Simulation summary

Compound & Symmetry & Method & Remark & Result & expt. \\
\hline
Cu3BiTe4 & I-42m & MACE-MPA-0 (machine-learned potential) & without LO-TO splitting & ω$_{max}$(Γ) 162 1/cm & - \\
orthorhombic Bi$_{2}$Se$_{3}$ & - & GGA-PBEsol & - & electron band mass 0.19 m_0 & Bi2Se3 (R-3m): electron mass 0.16 m_e (density-of-states, from transport, extrapolated to band edge) \\
hcp Ru & P6$_{3}$/mmc & GGA-PBEsol & - & V/N 13 Å³/atom & volume 13.55 Å³/atom (diffraction) \\
WC-type VC & - & TPSS & - & V/N 9 Å³/atom & VC (Fm-3m): volume 9.14 Å³/atom (diffraction) \\
rhombohedral ordered Cd$_{0.125}$Zn$_{0.875}$Te & R3m & r²SCAN & - & reciprocal of the direction-averaged inverse hole effective mass 0.359 m_0 & - \\
triclinic CaPb$_{2}$O$_{5}$ & P-1 & AM05 & doubtful & reciprocal of the direction-averaged inverse hole effective mass 3.094 m_0 & - \\
triclinic MnGe$_{2}$O$_{5}$ & P-1 & r²SCAN & not the ground state & crystallographic density D$_{x}$ 5.436 g/cm3; mean NN distance 1.823 angstrom; cell parameter a 5.197 angstrom; lattice parameter b 5.532 angstrom; lattice parameter c 6.840 angstrom; avg. NN distance at the Mn site (7 neighbors) 2.318 angstrom & - \\
rhombohedral CsOsF$_{6}$ & R-3m & GGA-PBEsol & - & calculated E$_{g}$ 1.2 eV & - \\